Computed values

When AlCuW (space group Fmmm, no. 69) is calculated with hybrid DFT (HSE06) (remark: without LO-TO splitting), the highest Γ-point phonon frequency is 359 cm-1.
When MnCaSi2O6 (space group R-3, no. 148) (uniaxial [11-20] strain of -3%) is calculated with DFT (r2SCAN), the average volume per atom is 12.6 A^3/atom. Experiment gives unstrained MnCaSi2O6 (C2/c) a volume of 11.65 Å³/atom (diffraction).
When indium tantalate (space group Cmmm, no. 65) (uniaxially strained by +2% along [100], zero transverse strain) is calculated with DFT (r2SCAN), the elastic strain energy is 6.943 meV per atom and the tension-positive uniaxial stress is 9.292 GPa.
When Mg2ZnBN3 (space group P63/mmc) is calculated with SevenNet-0 (machine-learned potential), the isotropic shear modulus μ (Hill approximation) is 40.30 GPa, the VRH Young's modulus is 107.3 GPa, the elastic constant C11 is 165.2 GPa, the elastic constant C12 is 88.07 GPa, the elastic constant C13 is 61.25 GPa and the elastic constant C33 is 205.4 GPa.
When Ba3SiSe5 (space group I4/mcm, no. 140) is calculated with MACE-MPA-0 (machine-learned potential), the lowest zone-centre optic mode frequency (negative when imaginary) is 17.44 cm-1.
When InCuHfMg (space group Imm2, no. 44) is calculated with DFT-PBEsol, the density of states within about 0.4 eV of the Fermi energy is 0.382 states/eV per atom and the highest phonon frequency at q = 0 for the cell used in the calculation is 254.1 cm-1.
When scheelite-type YVO4 (space group I41/a) (-2% uniaxial strain along [001]) is calculated with GLLB-SC, the calculated energy gap is 4.56 eV. Experiment gives unstrained YVO4 (I41/amd) a band gap of 3.8 eV.
When Al5Pd (space group I4/mcm, no. 140) is calculated with SG4, the average volume per atom is 16.7 A^3/atom.
We ran DFT-PBEsol on Hg2Ge2Bi3As (space group C2, no. 5) and found that its density of states within about 0.2 eV of the Fermi energy is 0.163 states/eV per atom.
When InBaO6I (space group P312, no. 149) is calculated with PET-MAD-S 1.6 (machine-learned potential), the compression modulus is 85 GPa.
We ran r2SCAN+rVV10 on TiRuIrIn (space group F-43m) and found that its density of states within about 0.2 eV of the Fermi energy is 0.133 states/eV per atom.
When Sn2Pb2S3Se (space group R-3m, no. 166) (uniaxial [0001] strain of -3%) is calculated with r2SCAN+rVV10, the elastic strain energy is 3.802 meV per atom and the tension-positive uniaxial stress is -1.516 GPa.
When Nb3Ir5 (space group Amm2) is calculated with MACE-MPA-0 (machine-learned potential) (remark: without LO-TO splitting), the highest Γ-point phonon frequency is 243 cm-1.
We ran DFT-PBEsol on ZnSbAs2 (space group Cm) (remark: without LO-TO splitting) and found that its highest Γ-point phonon frequency is 209 cm-1.
When In2ScYN4 (space group R-3m, no. 166) is calculated with DFT (r2SCAN), the calculated direct gap E_g,dir is 2.373 eV.
We ran vdW-DF on CsCl-type cesium iodide (space group Pm-3m, no. 221) (under an applied pressure of 0.5 GPa) and found that its average volume per atom is 48.2 A^3/atom. Experiment gives CsI (Pm-3m) at ambient pressure a volume of 47.62 Å³/atom (diffraction).
We ran HSE06+BSE on HP3-silicon disulfide (biaxial ε_∥ = -1.6%, (100) plane) and found that its index of refraction at 589 nm (excitons included) is 2.535.
We ran r2SCAN+rVV10 on Ba2CuNiO4 (space group C2/m) and found that its average volume per atom is 15.6 A^3/atom.
When Hf2NbC3 (space group P-3m1) (+1.6% uniaxial strain along [0001], other dimensions held) is calculated with r2SCAN+SOC, the calculated energy gap is 0.00 eV.
When Hf2Zr2N3 (space group I4/mmm) (on the lattice of Hf2Nb2N3) is calculated with r2SCAN+rVV10, the density of states within about 0.2 eV of the Fermi energy is 0.453 states/eV per atom.
We ran rev-vdW-DF2 on CuAu-I-type MnPt (uniaxial [001] strain of -1.6%) and found that its total magnetic moment per atom is 0.00 μB per atom.
We ran rev-vdW-DF2 on Ti5CN4 (space group P-6m2, no. 187) and found that its density of states within about 0.2 eV of the Fermi energy is 0.827 states/eV per atom, its degree of spin polarisation around E_F is 19.83 % and its largest local magnetic moment (spin contribution) is 0.336 μ_B.
We ran DFT (LDA) on Al2PAs (space group P21/m, no. 11) and found that its enthalpy of formation is -0.25 eV/atom.
We ran r2SCAN+SOC on NbTi5C2N4 (space group Amm2, no. 38) and found that its density of states within about 0.4 eV of the Fermi energy is 0.425 states/eV per atom.